First-principles data

We ran r2SCAN on TaCo2Al (Fm-3m) and found that its electronic density of states near the Fermi level (within about 0.4 eV) is 0.227 states/eV per atom, its spin polarization near E_F is 97.21 % and its max. atomic spin moment m_s is 1.158 μB. Measurements on TaCo2Al (Fm-3m) find an ordered moment of 0.75 μB (for Co).

We ran PBEsol on Mo-site In (site 1 of 2) in β′-MoO3 (1/8 substitution) and found that its unit cell dimension a is 7.700 Å, its unit-cell parameter b is 7.677 Å, its lattice parameter c is 11.00 Å, its average distance from the dopant site to its 6 nearest neighbors is 2.107 Å and its per-atom volume change ΔV/V_0 is 5.966 %.

We ran PBEsol on monoclinic Na4SiCN4 (C2/m) and found that its D_calc is 2.193 g/cm3, its mean nearest-neighbor separation is 1.808 Å, its unit cell dimension a is 11.43 Å, its unit-cell parameter b is 4.995 Å, its lattice parameter c is 5.022 Å and its β (conventional cell) is 96.32 deg.

When tetragonal TaNb2C3 (P4/nmm) is calculated with r2SCAN+SOC, the calculated bandgap is 0.00 eV.

We ran r2SCAN on S-site Sb (next to 4 Cd) in tetragonal Cd3HgS4 (P-4m2) (1/16 substitution) (remark: doubtful) and found that its cell spin magnetic moment is 0.333 μB and its max. atomic spin moment m_s is 0.108 μB.

When monoclinic VPd2NiGe2(100) (P21/m) (6.2 Å thick layer) is calculated with HSEsol, the calculated bandgap is 0.00 eV.

We ran HSE06 on As substituting for Te (site 2 of 3) in HgZn2Te3 (Cc) (16.7% As) and found that its calculated largest eigenvalue gap in the neighborhood of the Fermi level is 1.308 eV and its calculated HOMO-LUMO energy gap ΔE_HL is 0.000 eV.

We ran HSE06 on tetragonal CoPdNi2 (I-4m2) (remark: doubtful: the cells may be in different spin or electronic states, so their differences needn't come from the stated change) and found that its magnetization M is 1.04 μB/atom.

We ran PBEsol on orthorhombic CaPdO3 (Cmcm) and found that its volume is 11.1 A^3/atom.

We ran r2SCAN+D3(BJ) on a neutral vacancy on the Hf sublattice (3-fold site) in monoclinic Hf4GaN2 (P21/m) (28-atom supercell) and found that its electronic density of states near the Fermi level (within about 0.4 eV) is 0.312 states/eV per atom.

When tetragonal Nb5Cr4Fe(101) (P4/mmm) (6.0 Å thick layer) is calculated with optB88-vdW, the E_vac − E_F is 3.54 eV.

We ran r2SCAN on a (010)-oriented film of Y2NiGe (film thickness ~8 Å, plane indexed on the ordered lattice, Fe replacing the outermost Ni atoms) and found that its E_vac − E_F is 3.42 eV.

When Rh-site Au (site 4 of 5) in tetragonal VFeRh14 (P4/mmm) (1/28 substitution) is calculated with r2SCAN, the electronic density of states near the Fermi level (within about 0.4 eV) is 1.093 states/eV per atom, the spin polarization near E_F is 0.74 %, the cell spin magnetic moment is 7.636 μB and the max. atomic spin moment m_s is 3.319 μB.

When Au substituting for Cu in Nb4CuSi (P4/mcc) (1 in 4) is calculated with r2SCAN, the unit cell dimension a is 6.261 Å, the lattice parameter c is 5.034 Å, the average distance from the dopant site to its 10 nearest neighbors is 2.699 Å and the per-atom volume change ΔV/V_0 is 1.779 %.

We ran EV93 on Mg-site Mn in trirutile MgTa2O6 (1/4 substitution) and found that its cell spin magnetic moment is 5 μB.

When P-site Si in monoclinic H2MnPCO6 (C2/m) (1/4 substitution) is calculated with r2SCAN, the cell spin magnetic moment is 19 μB and the max. atomic spin moment m_s is 4.303 μB.

When a 2D slab of monoclinic Hf3Ti2S4Se6 (Cm) (thickness 1 layer) is calculated with r2SCAN, the valence band maximum below the vacuum level is 5.83 eV.

We ran r2SCAN+D3(BJ) on NbSe5 (Cmcm) and found that its volume is 24.8 A^3/atom.

When monoclinic Au3Ag2In2 (C2/m) is calculated with MS-PBEl, the electronic density of states near the Fermi level (within about 0.2 eV) is 0.266 states/eV per atom.

When monoclinic BaCaSr2Zn2Bi4 (Cm) is calculated with PBEsol+D3(BJ) (remark: doubtful: it includes the strain energy of another functional's geometry), the ΔH_mix relative to BaSrZnBi2 (Cmc21) and CaSrZnBi2 (Cmc21) is 2.154 meV/atom.

We ran LDA on monoclinic CsRb4F5(010) (C2/m) (8.0 Å thick layer) (remark: doubtful: it includes the strain energy of another functional's geometry) and found that its surface formation energy is 0.49 J/m².

We ran HSE06 on Nb-site Ga in hexagonal NbAu2 (P6/mmm) (1/9 substitution) and found that its electronic density of states near the Fermi level (within about 0.4 eV) is 0.380 states/eV per atom.

We ran r2SCAN on the (10-11) surface of MgIn6Sn2 (P-3m1) (8.2 Å film) and found that its E_vac − E_F is 4.00 eV.

When Mo substituting for Zr in SrZrO3 (Pnma) (12.5% Mo) is calculated with HSE06, the calculated largest eigenvalue gap in the neighborhood of the Fermi level is 2.183 eV, the calculated HOMO-LUMO energy gap ΔE_HL is 1.709 eV and the cell spin magnetic moment is 2 μB.